DFT results

W2Mo2S3Te5 [Pm, monoclinic], [100] axis strained uniaxially by -0.75% by r²SCAN => calculated electronic band gap 0.8 eV
Hf3GeO8 [Cmmm, orthorhombic], at 12 GPa by PET-OMat-S (machine-learned potential) => cell volume per atom 10 Å³/atom
cadmium telluride by BLYP => calculated minimum vertical band gap 0.296 eV [experimental value: band gap 1.5 eV (bulk)]
Li2TiMoO6 [R-3, rhombohedral] by PBE+U => calculated electronic band gap 1.8 eV
zinc-blende cadmium(II) sulfide by HSE06@PBE => calculated minimum vertical band gap 1.891 eV [experimental value: band gap 2.42 eV (sphalerite, 298 K)]
MoWTe4, sheet, -0.75% biaxial strain in its plane by HSE06@PBE => CBM depth below vacuum 3.2 eV
Pb2ZrSnO6 [P4mm, tetragonal], at 7.5 GPa by GGA-PBEsol => crystallographic density D_x 8.913 g cm⁻³, average distance from each atom to its closest neighbor 2.117 Å, shortest distance between lead and a neighbouring atom 2.578 Å
Hf2SnGeO8 [P2, monoclinic] by r²SCAN => cell volume per atom 13 Å³/atom
potassium antimonide [P6_3/mmc, hexagonal], +2% (0001) biaxial strain by GGA-PBEsol => calculated minimum vertical band gap 0.371 eV [experimental value: unstrained K3Sb (α, P63/mmc): band gap 1.1 eV]
AlB3N2P2 [R3m, rhombohedral], at 9 GPa by GGA-PBEsol => relative volume change -4.107 %
HfSnS4 [P-3m1, trigonal] by PBE+D3(BJ) => crystallographic density D_x 5.344 g cm⁻³, average distance from each atom to its closest neighbor 2.558 Å, lattice parameter along the a axis 3.631 Å, unit-cell parameter c 11.58 Å, mean distance between the tin site and the 6 closest atoms 2.572 Å
SrTiO3 [R3m] by LDA => cell volume per atom 12 Å³/atom [experimental value: SrTiO3 (Pm-3m): volume 11.85 Å³/atom (diffraction)]